Computed values

Formula & Symmetry & Theory & Result \\
\hline
Ga$_{8}$Rh$_{3}$Yb$_{3}$ & Immm, no. 71 & the Hubbard-I limit (on PBEsol, with multiplets scaled to measurement) & valency of the f-element ion within the Hubbard-I approximation 3; Hubbard-I excitation energy for fⁿ → fⁿ⁺¹ + valence-band hole 0.3 eV \\
CeNaCs$_{2}$Cl$_{6}$ & Fm-3m, no. 225 & the Hubbard-I limit (on PBEsol, with multiplets scaled to measurement) & valency of the f-element ion within the Hubbard-I approximation 3; Hubbard-I excitation energy for fⁿ → fⁿ⁺¹ + valence-band hole 6.3 eV \\
Ho2MgSi2 & P4/mbm & the Hubbard-I limit (on PBEsol, with multiplets scaled to measurement) & valency of the f-element ion within the Hubbard-I approximation 3; Hubbard-I excitation energy for fⁿ → fⁿ⁺¹ + valence-band hole 2.8 eV \\
YbNiH3 & Pm-3m & the Hubbard-I limit (on PBEsol, with multiplets scaled to measurement) & valency of the f-element ion within the Hubbard-I approximation 2 \\
SnEuCaCl$_{6}$ & P3m1, no. 156 & the Hubbard-I limit (on PBEsol, with multiplets scaled to measurement) & valency of the f-element ion within the Hubbard-I approximation 2 \\
SnAgYb & P-6m2, no. 187 & the Hubbard-I limit (on PBEsol, with multiplets scaled to measurement) & valency of the f-element ion within the Hubbard-I approximation 2 \\